DFT results

According to HSE06, the Hf₅Ru₄Co (101) surface (P4/mmm, #123) (12.5 Å film) has a calculated band gap Eg of 0.0 eV. At the LDA level, Sn₅S₆Se₄ (C2/m, #12) shows a calculated min. direct gap of 0.899 eV. Experimentally, SnS1.2Se0.8 (alloy, P-3m1) has a band gap of 1.71 eV (300 K, piezoreflectance).